DFT results

* SrPt in P6₃/mmc: r2SCAN meta-GGA cell volume per atom 27.5 Å3/atom
* Tl₂Tc₃Se₆ in C2/c: r2SCAN meta-GGA enthalpy of formation -0.60 eV per atom
* In₂AsP structure: GGA-PBEsol formation energy relative to the binaries 5.9 meV atom⁻¹
* GaP: optB86b-vdW cell volume per atom 20.6 Å3/atom [measured: volume = 20.24 Å³/atom (diffraction)]
* Tl3PS4 in I-43m, (110) surface, atoms: as cut: r2SCAN+rVV10 semilocal ionization energy 4.05 eV, electron affinity at the semilocal level 2.03 eV
* (100) double perovskite Sr₂AlTaO₆ surface in Fm3̄m, against: InP: r2SCAN meta-GGA ionization potential (same functional as the slab calculation) 5.24 eV, χ (same functional as the slab calculation) 1.05 eV
* Mg2Pd3Ga2Sn2 in P3m1: DFT-LDA ρ 7.29 g/cc, DOS at EF 0.41 per eV per atom
* EuSiF₆ in R3̄m: the Hubbard-I limit (on PBEsol, with multiplets scaled to measurement) valency of the f-element ion within the Hubbard-I approximation 2
* Nb₃Rh in Pm3̄n: GGA-PBE enthalpy of formation -0.28 eV per atom
* YMgNi4 in F-43m: r2SCAN meta-GGA cell volume per atom 13.9 Å3/atom
* Si–O–Si dimer capped by HO– on the left and –OH on the right: r2SCAN ΔSCF with a full core hole oxygen 1s binding-energy shift ΔEB 0.74 eV, ΔBE(Si 2p, left atom) 1.76 eV, Si 2p chemical shift for the right-hand atom 1.47 eV
* GdIrSb in Pnma: r2SCAN meta-GGA net magnetization 0.00 μ_B/atom
* SrVO₃(OH) in P1: r2SCAN meta-GGA enthalpy of formation -2.60 eV per atom
* RbK₂GdV₂O₈ in P3̄m1: r2SCAN meta-GGA cell volume per atom 16.9 Å3/atom [measured: volume = 17.03 Å³/atom (diffraction)]
* chalcopyrite CdSiAs₂: r2SCAN meta-GGA net magnetization 0.00 μ_B/atom
* Cs₂Pt₂Pb in Immm: GGA-PBE net magnetization 0.00 μ_B/atom
* thortveitite-type Y₂Si₂O₇: r2SCAN meta-GGA mean surface energy of the equilibrium morphology 1.30 J/m², relative area of the most exposed facet family in the Wulff construction 40 %, flatness of the equilibrium crystal shape 1.24, elongation of the Wulff shape 1.2, Wadell sphericity of the Wulff polyhedron 0.91, formation energy E_f of 5 nm NPs -3.365 eV per atom
* (0001) Li₂SnCl₆ surface in P3̄1m: r2SCAN+rVV10 surface energy γ 0.09 J/m²
* rosiaite-type SrSb₂O₆: r2SCAN meta-GGA cell volume per atom 14.5 Å3/atom [measured: volume = 14.35 Å³/atom (294 K, diffraction)]
* HfTaSe₄ in C2/m: r2SCAN+rVV10 energy barrier for interlayer sliding 2.63 meV Å⁻²
* MnIrSn in F4̄3m: r2SCAN meta-GGA cell volume per atom 19.2 Å3/atom [measured: volume = 19.69 Å³/atom (diffraction)]
* (101) marcasite-type RuP₂ surface: RPBE DFT (RPBE) adsorption energy for H* -0.46 eV, adsorption energy of CH₃ calculated with the RPBE functional 0.11 eV, RPBE ΔΔE_ads (H − CH₃) -0.57 eV
* GeHMe2(N1CCC1), 110 °C: B3LYP-D3(BJ) E_saddle (oxide) -0.04 eV, energy change for the reaction on oxide -0.50 eV
* (130) Tl₂MgS₂ surface in Ibam: r2SCAN+rVV10 surface energy γ 0.37 J/m²
* aluminum containing trace gold at 230 °C under an applied +0.4 GPa: LDA (remark: positive pressure is hydrostatic tension) vacancy-impurity binding energy EB 0.150 eV, exchange barrier 0.533 eV, ν0 0.752 THz, log10 of the solute diffusion coefficient in cm²/s -13.75
* Li₃GaO₃ in P3̄1m: r2SCAN meta-GGA cell volume per atom 8.7 Å3/atom
* KErS₂ in R3̄m: HSE06 hybrid DFT (remark: 4f levels left out) calculated minimum direct energy gap 4.13 eV
* NaAs₂F₇ in C2: r2SCAN meta-GGA cell volume per atom 15.5 Å3/atom
* (112̄0) Th₂Ir surface in P6/mmm: r2SCAN+rVV10 (remark: perhaps lowered by a distortion) surface energy γ 1.04 J/m²
* Pt₃Ru/Rh(111) (T = 250 °C, p = 100 Pa): RPBE energy change of the most favourable swap with the second atomic layer -0.40 eV, E_act for OH + H 0.37 eV
* Ti₄Cd₅N₃ in P6₃/mmc: r2SCAN meta-GGA elongation of the Wulff shape 1, flatness of the equilibrium crystal shape 3.38, relative area of the most exposed facet family in the Wulff construction 65 %, mean surface energy of the equilibrium morphology 0.77 J/m², formation energy E_f of 5 nm NPs -0.900 eV per atom
* Li2BaI4 in P4/nbm, (211) surface: r2SCAN+rVV10 surface energy γ 0.25 J/m²